Mo4V (space group R-3m); HSEsol+SOC; density of states within about 0.2 eV of the Fermi energy: 0.414 states/eV per atom
LiN3 (space group I4/mcm); PET-MAD-S 1.6 (machine-learned potential) (remark: without LO-TO splitting); highest phonon wavenumber at q = 0 (without LO–TO splitting): 2120 cm-1 [experimental value: LiN3 (C2/m): highest zone-centre phonon = 2092 cm⁻¹ (infrared-active asymmetric azide stretch)]
In2AlGaS4 (space group C2); WC (remark: doubtful: it includes the strain energy of another functional's geometry); E_f: -0.67 eV atom⁻¹
InMgAgSe3 (space group Cm); DFT-r2SCAN (remark: without LO-TO splitting); highest phonon wavenumber at q = 0 (without LO–TO splitting): 295 cm-1
BiNaS2 (space group Pm); DFT-PBEsol; compression modulus: 38 GPa
VMo2CrO6 (space group R3), at 6 GPa; DFT-PBEsol; lowest optical-branch frequency at the BZ center (negative for an imaginary mode): 228.3 cm-1
SrGeF6 (space group Fm-3m), (111) plane strained biaxially by +2.4%, remaining dimensions unchanged; SevenNet-0 (machine-learned potential); strain energy Es: 6.972 meV/atom; average in-plane stress (tensile positive): 2.315 GPa
V2CuAgO4 (space group P-6m2); DFT-PBEsol (remark: without LO-TO splitting); highest phonon wavenumber at q = 0 (without LO–TO splitting): 700 cm-1
Sc3ZnN (space group Pm-3m); DFT-PBEsol; compression modulus: 113 GPa
InScS2 (space group R3m), under biaxial strain of -2.4% in the (0001) plane; PET-OMAD-S (machine-learned potential); strain energy Es: 7.878 meV/atom; average in-plane stress (tensile positive): -2.525 GPa
Zn2Cd2MgS5 (space group Imm2), under biaxial strain of -1% in the (001) plane; DFT-HSE06; lowest optical-branch frequency at the BZ center (negative for an imaginary mode): 45.69 cm-1
SnIn (space group Fddd); DFT-PBEsol; density of states within about 0.4 eV of the Fermi energy: 0.501 states/eV per atom
Al4NSb3 (space group I-42m), uniaxial strain ∥ [110]: +4.5%; DFT (LDA) (remark: without LO-TO splitting); highest phonon wavenumber at q = 0 (without LO–TO splitting): 559 cm-1
Pb2MgS2Se (space group Immm); r²SCAN+rVV10; E_f: -0.97 eV atom⁻¹
Si4GeC3 (space group P-43m), under biaxial strain of +1.6% in the (001) plane; optB88-vdW; density of states within about 0.2 eV of the Fermi energy: 0.102 states/eV per atom; strain energy Es: 6.114 meV/atom; average in-plane stress (tensile positive): 4.667 GPa
CH3Cl (space group Cmc21); PET-OMat-S+D3(BJ) (machine-learned potential); lowest optical-branch frequency at the BZ center (negative for an imaginary mode): 46.87 cm-1
Zn2SnMgTe4 (space group I-4); DFT-HSE06; E_f: -0.51 eV atom⁻¹
Zn2CdMgTe3S (space group Cm); DFT-PBEsol; calculated band gap: 0.75 eV
RhPSe (space group P213); vdW-DF2; cell volume per atom: 18.8 Å^3/atom
Ga2In2Se3Te (space group Cm), under biaxial strain of +1% in the (100) plane; rVV10; strain energy Es: 1.381 meV/atom; average in-plane stress (tensile positive): 0.739 GPa
BeLi2SiTe4 (space group I-4), at 2 gigapascals; DFT-PBEsol; lowest optical-branch frequency at the BZ center (negative for an imaginary mode): 43.58 cm-1; average high-frequency dielectric constant: 7.406; polarization-averaged long-wavelength refractive index: 2.721; optical anisotropy Δn (ne − no): 0.063
phenacite-type Ge3N4, (10-10) plane strained biaxially by -3%, remaining dimensions unchanged; DFT-PBEsol; lowest optical-branch frequency at the BZ center (negative for an imaginary mode): 76.41 cm-1; average high-frequency dielectric constant: 4.962; polarization-averaged long-wavelength refractive index: 2.228 [experimental value: unstrained Ge3N4 (Fd-3m): refractive index = 2.4 (Brillouin scattering combined with laser ultrasonics)]
Zn5RhCa (space group P4/mmm); DFT-PBEsol; cell volume per atom: 17.7 Å^3/atom
InSiTe2S (space group C2), at 1 gigapascals; r²SCAN+D3(BJ)-ATM; cell volume per atom: 27.5 Å^3/atom